Calculated properties

formula	space group	method	result	experimental value
Ca2MnO2(OH)3	P-1	HSE	computed Eg 4.26 eV	-
Ni2SiO4	P-3, No. 147	r²SCAN+U	cell volume per atom 10.1 Å3/atom	Ni2SiO4 (Pnma): volume = 10.10 Å³/atom (298 K, diffraction)
NaCr5S8	P2/m, No. 10	r²SCAN	computed Eg 0.84 eV	-
TcMnGa2	Fm-3m, No. 225	GGA-PBE	largest atomic magnetic moment 2.94 Bohr magnetons; volume magnetization μ0M 0.63 T; abs((N_↑ − N_↓)/(N_↑ + N_↓)) at EF 32 %; energetic preference for ferromagnetism over the lowest-lying alternative ordering 17 meV per magnetic atom	-
TaO2Cl	Cmcm, No. 63	DD-r²SCANH with spin-orbit coupling	lowest direct band-to-band transition energy minus band gap in DD-r2SCANH 0.00 eV	-
Th2Co7	R-3m, No. 166	r²SCAN	magnetic moment 0.92 μ_B/atom	-
HgFeF5	Immm, No. 71	r²SCAN	enthalpy of formation -2.15 eV per atom	-
GdCoIrSi2	I-4m2, No. 119	r²SCAN	enthalpy of formation -0.94 eV per atom	-
Mn4GeS8	F222	r²SCAN	enthalpy of formation -0.73 eV per atom	-
Th2N2Se	P-3m1, No. 164	GGA-PBE	cell volume per atom 20.4 Å3/atom	-
Ca6AuN3Br2	P-3m1, No. 164	r²SCAN	magnetic moment 0.00 μ_B/atom	-
MgFe(CN)4	Cmmm	r²SCAN	enthalpy of formation 0.06 eV per atom	-